| Compound | Space group | Case | Theory | Remark | Magnetic moment [μB/atom] | measured |
|---|---|---|---|---|---|---|
| CoAg | Amm2, no. 38 | - | GGA-PBEsol | - | 0.9 | - |
| Na₂Co₂B₂O₇ | P-31c, no. 163 | - | r2SCAN meta-GGA | - | 0.6 | - |
| CdCoO₂ | P-4m2, no. 115 | uniaxially strained by +1% along [110] | GGA-PBE | - | 0.0 | - |
| EuBi₃ | P4/mmm, no. 123 | - | GGA-PBEsol | - | 0.0 | - |
| Fe2IrPd | P4/mmm | -1.6% biaxial strain in the (001) plane | RPBE | - | 0.0 | - |
| FeSe | R-3m, no. 166 | - | GGA-PBE | - | 0.0 | - |
| Mn₄V₂O₁₃ | Fmmm, no. 69 | - | PBE+U | - | 0.6 | - |
| CrN | I4/mmm, no. 139 | [110], [001] shear strain component = +1.5% | r2SCAN meta-GGA | - | 0.0 | - |
| MgNiFe₄O₈ | R3m, no. 160 | -0.8% isotropic strain within the (0001) plane | BLYP | not the ground state | 1.3 | MgNiFe4O8 (alloy, Fd-3m): saturation moment per atom 0.2132 μB (nanostructure, 5 K, SQUID saturation magnetization) |
| MnTaC2 | Amm2 | on the lattice of MnVC2 | PW91 | - | 0.1 | - |
| FeCoO₄ | - | nanosheet | DFT-LDA | - | 0.5 | - |
| K₄CuCrS₄ | I222, no. 23 | +2% isotropic strain within the (001) plane | PW91 | - | 0.3 | - |
| CuSeO₄ | Cmcm, no. 63 | [100] axis strained by +1.5%, remaining dimensions unchanged | GGA-PBEsol | - | 0.2 | - |
| WCo2Cu | P3m1 | - | GGA-PBE | - | 0.6 | - |
| CuCo₇ | P4/mmm, no. 123 | -0.5% isotropic strain within the (001) plane | GGA-PBEsol | - | 1.4 | - |
| B2 NiMn | Pm-3m | - | WC | - | 2.2 | - |
| CoS2 | Pa-3 | - | r2SCAN meta-GGA | - | 0.3 | saturation moment per atom 0.293 μB (pyrite) |
| HfVSe₂Te₂ | - | nanosheet, using the HfTaSe₂Te₂ cell parameters | rVV10 | - | 0.2 | - |
| Na₂CoPbO₄ | C2/m, no. 12 | - | GGA-PBE | - | 0.4 | - |
| VFeCoGe | F-43m, no. 216 | - | DFT-LDA | - | 0.5 | VFeCoGe (alloy, Im-3m): saturation moment per atom 0.4481 μB (100 K, magnetization isotherm to 3 T) |
| Li₂MnO₂F | Cc, no. 9 | +2% isotropic strain within the (001) plane | r2SCAN meta-GGA | - | 0.7 | - |
| CaTi₃O₆ | P4/mmm, no. 123 | - | vdW-DF-cx | - | 0.2 | - |
| NiBF₅ | P4/n, no. 85 | - | r2SCAN meta-GGA | - | 0.0 | - |
| cubic perovskite CaRuO₃ | - | using the SrRuO₃ cell parameters | DFT-LDA | doubtful | 0.2 | - |
| MoCo2 | Fd-3m | - | GGA-PBEsol | - | 0.4 | - |
| BaMn₃Fe₄O₁₂ | C2/m, no. 12 | - | r2SCAN meta-GGA | - | 0.2 | - |
| MnFeAlAs | P21 | +2% uniaxial strain along [100], other dimensions held | DFT-LDA | - | 0.7 | - |
| B2 PtMn | Pm-3m, no. 221 | under 10 GPa pressure | GGA-PBEsol | - | 2.2 | - |
| CsNiMo₂O₈ | P-3, no. 147 | - | r2SCAN meta-GGA | - | 0.2 | - |
| Ba₂ScCoO₅ | Imma, no. 74 | - | r2SCAN meta-GGA | - | 0.0 | - |
| Sr2GeMnO6 | P-3m1 | at 1.5 GPa | GGA-PBEsol | not the ground state | 0.3 | - |
| CdMn₂ZnSe₄ | Pm, no. 6 | +3% isotropic strain within the (100) plane | AM05+U | - | 0.0 | - |